First-principles data

When tetragonal Mg₅Au₄Bi in No. 123 is calculated with r2SCAN meta-GGA, the Au 5d partial density of states at the Fermi level per eV per Au atom is 0.048, the Bi 6s partial density of states at the Fermi level per eV per Bi atom is 0.027 and the Bi 6p partial density of states at the Fermi level per eV per Bi atom is 0.49. We ran r2SCAN meta-GGA on MnCoRuAl in F-43m and found that its formation energy from the elements is -0.4 eV/atom. When tetragonal Ta₅Ir₄Pd in No. 123 is calculated with r2SCAN meta-GGA, the Ta 5d partial density of states at the Fermi level per eV per Ta atom is 0.88, the Ir 5d partial density of states at the Fermi level per eV per Ir atom is 0.36 and the Pd 4d partial density of states at the Fermi level per eV per Pd atom is 0.23. We ran r²SCAN+rVV10 on monoclinic Pb₈O₅(PO₄)₂ in No. 12 and found that its number of electrons in occupied 2p states per O atom is 5.0 and its oxygen 2p band centre (filled states only, valence band top at zero) is -2.92 eV. We ran r²SCAN+rVV10 on triclinic C₁₄H₁₆N₂O₃ in No. 2 and found that its mean atoms-in-molecules (AIM) basin volume for C is 9.2 Å3, its mean atoms-in-molecules (AIM) basin volume for H is 6.3 Å3, its mean atoms-in-molecules (AIM) basin volume for O is 15.1 Å3 and its mean atoms-in-molecules (AIM) basin volume for N is 12.8 Å3. We ran r2SCAN meta-GGA on ThRhSiH in P4/nmm and found that its formation energy from the elements is -1.0 eV/atom. We ran r²SCAN+rVV10 on monoclinic C₁₄H₂₀N₂O₂ in No. 4 and found that its distance to the convex hull is 153 meV/atom, its energy of cohesion is 4.65 eV/atom and its ρ is 1.37 g/cm^3. When triclinic C₂₆H₂₀FeN₁₀O₄S₂ in No. 2 is calculated with r²SCAN+rVV10, the total magnetic moment per atom is 0.1 Bohr magnetons per atom. When triclinic C₁₅H₁₈N₂O in No. 1 is calculated with r²SCAN+rVV10 shifted to the HSE06 gap, the n∞ is 1.71, the electronic contribution to the dielectric constant is 2.93, the refractive index at a wavelength of 589 nm is 1.75, the Δn (long-wavelength limit) is 0.105, the Δn at 589 nm is 0.117 and the Abbe number (νd) is 30. We ran r²SCAN+rVV10 on monoclinic KGeAsTe₃ in No. 11 and found that its potassium electric field gradient (Vzz) is -0.80 ×10²¹ V/m², its ηQ(K) is 0.49, its absolute value of the nuclear quadrupole coupling constant of potassium is 1.17 MHz, its highest pure quadrupole resonance frequency of potassium is 0.606 MHz, its germanium electric field gradient (Vzz) is -6.03 ×10²¹ V/m² and its ηQ(Ge) is 0.08. We ran r²SCAN+rVV10 on trigonal CdZrI₆ in No. 162 and found that its mean atoms-in-molecules (AIM) basin volume for Cd is 18.2 Å3, its mean atoms-in-molecules (AIM) basin volume for Zr is 14.2 Å3 and its mean atoms-in-molecules (AIM) basin volume for I is 46.9 Å3. When orthorhombic LiMnPaS₄ in No. 74 is calculated with r2SCAN meta-GGA, the density of states effective mass for electrons is 7.5 m₀, the CB effective density of states at 300 K is 5.2e+20 cm⁻³, the E(next same-spin CB) − E(lowest CB) is 0.00 eV, the valence-band hole effective mass is 1.6 m₀, the hole DOS effective mass is 2.5 m₀ and the effective density of states at the valence band edge at 300 K is 1e+20 cm⁻³. We ran r²SCAN+rVV10 on triclinic C₈H₉NO₆ in No. 2 and found that its conduction-band effective mass is 3.20 m₀. We ran r2SCAN meta-GGA on Zr3PdPt2In2Al in Amm2 and found that its number of electrons in occupied 5s states per In atom is 1.1, its mean energy of the filled indium 5s states measured from the Fermi level is -6.51 eV, its number of electrons in occupied 5p states per In atom is 2.4, its mean energy of the filled indium 5p states measured from the Fermi level is -3.11 eV, its number of electrons in occupied 3p states per Al atom is 2.3 and its mean energy of the filled aluminum 3p states measured from the Fermi level is -3.36 eV. When trigonal Ti₂Fe₄Ga₃ in No. 164 is calculated with r2SCAN meta-GGA, the average Bader charge of Ti is 1.22 e, the average Bader charge of Fe is -0.43 e and the average Bader charge of Ga is -0.25 e. We ran r2SCAN meta-GGA on rhombohedral Sc₄CoPdCu₂ in No. 166 and found that its average Bader charge of Sc is 1.50 e, its average Bader charge of Co is -1.56 e, its average Bader charge of Pd is -1.81 e and its average Bader charge of Cu is -1.31 e. When tetragonal RbK₂BN₂ in No. 139 is calculated with r2SCAN meta-GGA, the formation energy from the elements is -0.5 eV/atom. When monoclinic Zn₆Ga₅ in No. 12 is calculated with r2SCAN meta-GGA, the cell volume per atom is 17 Å³/atom. We ran r²SCAN+rVV10 on C34H42Cl2N2 in P-1 and found that its mean atoms-in-molecules (AIM) basin volume for C is 8.6 Å3, its mean atoms-in-molecules (AIM) basin volume for H is 6.6 Å3, its mean atoms-in-molecules (AIM) basin volume for N is 12.3 Å3 and its mean atoms-in-molecules (AIM) basin volume for Cl is 32.1 Å3. When monoclinic K₄ThO₄ in No. 12 is calculated with r2SCAN meta-GGA, the effective mass of holes at 17° to the ab-plane normal is 2.8 m₀, the m*h,b is 20 m₀ and the hole effective mass at 17° from the a axis is 39 m₀. When GaAl4 in I4/mmm is calculated with r2SCAN meta-GGA, the reflectivity (450 nm) is 92 %, the reflectivity (550 nm) is 90 %, the reflectivity (633 nm) is 89 % and the reflectivity (650 nm) is 88 %. We ran r2SCAN meta-GGA on tetragonal V₄NiPt₅ in No. 123 and found that its product of resistivity and electron mean free path along the least favourable axis is 22.5 ×10⁻¹⁶ Ω m² and its transport spin polarization is 6 %. When CsPTeO5 in P-1 is calculated with r2SCAN meta-GGA, the P–O nearest-neighbor distance is 1.49 Å, the Te–O nearest-neighbor distance is 1.88 Å and the Cs–O nearest-neighbor distance is 2.94 Å. When ScRuGa in P-62m is calculated with r2SCAN meta-GGA, the absolute value of the nuclear quadrupole coupling constant of gallium is 28.5 MHz and the highest pure quadrupole resonance frequency of gallium is 14.7 MHz. We ran r2SCAN meta-GGA on YbCd in Pm-3m and found that its stiffness coefficient c11 is 58.7 GPa, its stiffness coefficient c12 is 36.2 GPa and its stiffness coefficient c44 is 38.5 GPa. When cubic Rb₂LaPuO₆ in No. 225 is calculated with r2SCAN meta-GGA, the spacing between the uppermost valence band and the next one of like spin is 0.00 eV. We ran r2SCAN meta-GGA on monoclinic Ca₈Ga₂Sn in No. 12 and found that its stiffness coefficient c46 is -1.1 GPa. When triclinic C₈H₈N₈O₇ in No. 2 is calculated with r²SCAN + spin-orbit coupling, the valence-band spin splitting is 0.00 meV, the spin-splitting parameter α of the valence band is 0.00 eV Å, the spin splitting ΔCB is 0.00 meV and the spin-splitting parameter α of the conduction band is 0.00 eV Å. We ran r2SCAN meta-GGA on A15 niobium-germanium and found that its DOS(EF) is 1.34 per eV per atom. As measured, ScF3 (Pm-3m) has a density of 2.5 g/cm³ and a bulk modulus of 61 GPa (290 K, neutron powder diffraction). When ReO3-type scandium fluoride is calculated with r2SCAN meta-GGA, the modulus of elasticity in shear is 43.9 GPa, the tensile modulus is 115 GPa, the ν is 0.31, the ρ is 2.59 g/cm^3, the bulk modulus (K) is 98.7 GPa and the universal anisotropic index is 5.4. We ran r2SCAN meta-GGA on tetragonal Sr₈Ag in No. 139 and found that its number of electrons in occupied 4d states per Ag atom is 9.9 and its mean energy of the filled silver 4d states measured from the Fermi level is -4.42 eV. We ran r²SCAN+rVV10 on Tl2Cd3Cl8 in C2/m and found that its average Bader charge of Tl is 0.78 e, its average Bader charge of Cd is 1.22 e and its average Bader charge of Cl is -0.65 e.